Computed values

formula  space group  system  functional  remark  result  lab value
Br₆Cu₂Th  P3̄1m  -  optB88-vdW  -  mean electron mass 0.39 m_e  -
InGaTe2  P3m1  -1.2% biaxial strain in the (0001) plane  HSEsol  -  calculated band gap 1.00 eV  -
FrRb3I4  Cmmm  -  PBEsol  -  hole mass (harmonic mean over directions) 1.056 m_e; shear modulus (Hill average) 4.92 GPa; Young's modulus (Hill average) 12.81 GPa; Poisson's ratio (Hill average) 0.300; longitudinal speed of sound in a polycrystal 2.076 km/s  -
Al₃As₂N  Cmc2₁  -  PBEsol  -  volume 17.6 Å³/atom  -
Mg2SeTe  P4/mmm  -  PBEsol  -  volume 23.1 Å³/atom  -
CuIr₂Zn  P4mm  -1.5% [100] uniaxial strain  HSE06  -  density of states within about 0.2 eV of the Fermi level 0.447 states/eV per atom; mean Fermi velocity 5.095 10⁵ m/s; energy relative to the unstrained cell 2.996 meV/atom; uniaxial stress, positive in tension -4.991 GPa  -
RbYIn2Cl6  R3  -  SevenNet-0 (machine-learned potential)  without LO-TO splitting  top optical phonon 249 cm-1  -
Ag₅Sn  P6̄2m  +2% (0001) biaxial strain, out-of-plane dimension fixed  vdW-DF-cx  -  density of states within about 0.2 eV of the Fermi level 0.332 states/eV per atom  -
YRu2P2  I4/mmm  -  HSE06  without LO-TO splitting  top optical phonon 436 cm-1  -
GaNaSTe  Cc  -  HSE06  -  mean electron mass 0.26 m_e  -
alpha-quartz GeO₂  P3₁21  +1.6% [11̄00] uniaxial strain  PBEsol  without LO-TO splitting  top optical phonon 904 cm-1  unstrained GeO2 (P3121): highest zone-centre phonon 960 cm⁻¹ (Raman)
Cu2ZnGeTe3S  Cm  +3.6% uniaxial strain along [010], other dimensions held  HSE06  -  calculated band gap 0.49 eV  -